Computed values

Formula	Symmetry	Case	Functional	Remark	Result	experiment
TiTaSe2Te2	Pm	-	PBE	-	average Ta-site bond length (6 nearest neighbors) 2.706 Å	-
CsCrFe4O7	Cmc21	-	r2SCAN	-	max. atomic spin moment ms 3.750 μ_B	-
LiGaAsCl	I212121	-2% (010) biaxial strain	RPBE	-	elastic strain energy 2.158 meV per atom; average of the two in-plane principal stresses (tension taken as positive) -0.710 GPa	-
HfW3C2	P63/mmc	+1% (0001) biaxial strain	PET-OMAD-S (machine-learned potential)	-	cell volume per atom 13.3 A^3/atom	-
HfTa2TiO8	Cmm2	-	PW91	-	magnetic moment 0.13 Bohr magnetons per atom	-
NaCl-type lanthanum arsenide	-	-	MACE-MPA-0 (machine-learned potential)	-	cell volume per atom 29.8 A^3/atom	volume 29.09 Å³/atom (diffraction)
Rb2AgCrF6	Fm-3m	-	r2SCAN	-	computed k-mesh bandgap (can be wider than the actual bandgap, values under 0.1 eV given as 0) 2.83 eV	-
K3NaCu4Mo4N8	I-4m2	at 1.5 GPa	PET-OMAD-S (machine-learned potential)	-	cell volume per atom 15.5 A^3/atom	-
ordered Cd0.5Zn0.5S	Cm	[001] axis strained uniaxially by -0.5%	LDA	-	cell volume per atom 21.3 A^3/atom	-
VMnB4	Pmmm	-	MACE-MPA-0 (machine-learned potential)	without LO-TO splitting	top zone-centre optical mode 906 cm^-1	-
trigonal tellurium	-	-	PET-OMat-S (machine-learned potential)	-	cell volume per atom 35.2 A^3/atom	volume 34.00 Å³/atom (diffraction)
Na3Ca2VO6	Fddd	-	PBE+U	-	magnetic moment 0.00 Bohr magnetons per atom	-
CuNi	P4/mmm	-	r2SCAN	-	mean density of states in a window of roughly ±0.2 eV centred on EF 0.675 states/eV per atom; electron spin polarization in an energy window around EF -55.29 %; max. atomic spin moment ms 0.771 μ_B	-
SnGeO4	Cmmm	-	HSE06	-	computed band-gap energy 2.36 eV	-
LaYAl2O6	I-42m	-	SevenNet-0+D3(BJ) (machine-learned potential)	without LO-TO splitting	top zone-centre optical mode 758 cm^-1	-
Sn2GeSi4	R3m	+1% biaxial strain in the (0001) plane	SevenNet-0 (machine-learned potential)	-	elastic strain energy 1.217 meV per atom; average of the two in-plane principal stresses (tension taken as positive) 0.794 GPa	-
Cu2CN2	I4/mmm	-2.25% biaxial (100) strain at constant perpendicular cell length	vdW-DF-cx	-	elastic strain energy 10.69 meV per atom; average of the two in-plane principal stresses (tension taken as positive) -6.642 GPa	-
Ti3Sn	Cmcm	+2% biaxial (010) strain at constant perpendicular cell length	PBE	-	mean density of states in a window of roughly ±0.2 eV centred on EF 1.097 states/eV per atom; elastic strain energy 10.21 meV per atom; average of the two in-plane principal stresses (tension taken as positive) 4.673 GPa	-
ZrMoCN	R3m	-	RPBE	-	mean density of states in a window of roughly ±0.2 eV centred on EF 0.390 states/eV per atom; average Fermi velocity 4.792 10⁵ m/s	-
In2Ga3N5	R3m	-	LDA	-	electron effective mass m* 0.08 m₀	-
HgSnSTe	P4/mmm	at a pressure of 1.5 GPa	MACE-MPA-0 (machine-learned potential)	-	cell volume per atom 26.8 A^3/atom	-
FeCo2Pt3Ni2	P4mm	-	r2SCAN	-	magnetic moment 1.18 Bohr magnetons per atom	-
germanium disulfide (GeS2)	Ibam	-2.4% (001) biaxial strain	rVV10	-	cell volume per atom 24.7 A^3/atom	unstrained GeS2 (I-42d): volume 22.88 Å³/atom (diffraction)
La2NiTi3O10	I-4m2	+3% (110) biaxial strain	SevenNet-0 (machine-learned potential)	-	elastic strain energy 14.17 meV per atom; average of the two in-plane principal stresses (tension taken as positive) 5.921 GPa	-
ordered Ga0.5Al0.5Sb	P-4m2	[110] axis strained uniaxially by +3%	PET-OMat-S (machine-learned potential)	-	cell volume per atom 30.5 A^3/atom	-
La7Ni3	P63mc	+3% shear deformation between [11-20] and [0001]	optB88-vdW	-	mean density of states in a window of roughly ±0.4 eV centred on EF 1.086 states/eV per atom	-
Al3P2As	P3m1	-1.6% biaxial strain in the (0001) plane	MACE-MPA-0 (machine-learned potential)	-	elastic strain energy 6.510 meV per atom; average of the two in-plane principal stresses (tension taken as positive) -3.078 GPa	-
GeSi15	Amm2	+0.5% biaxial strain in the (010) plane	revTPSS	doubtful	electron effective mass m* 0.26 m₀	-
ordered AlP0.8As0.2	Imm2	[100] axis strained uniaxially by -1%	WC	-	harmonic mean of the directional hole effective masses 0.432 m₀; elastic strain energy 0.795 meV per atom; axial stress under uniaxial loading (tensile positive) -1.212 GPa	-
zirconium silicate (ZrSiO4)	P21	-	PW91	-	electron effective mass m* 1.27 m₀	-
Ni8CO	P4/mmm	+2% uniaxial strain along [001]	PET-OMat-S (machine-learned potential)	-	elastic strain energy 2.031 meV per atom; axial stress under uniaxial loading (tensile positive) 2.892 GPa	-
ordered GaAs0.5Sb0.5	P3m1	-	PBEsol	without LO-TO splitting	top zone-centre optical mode 249 cm^-1	-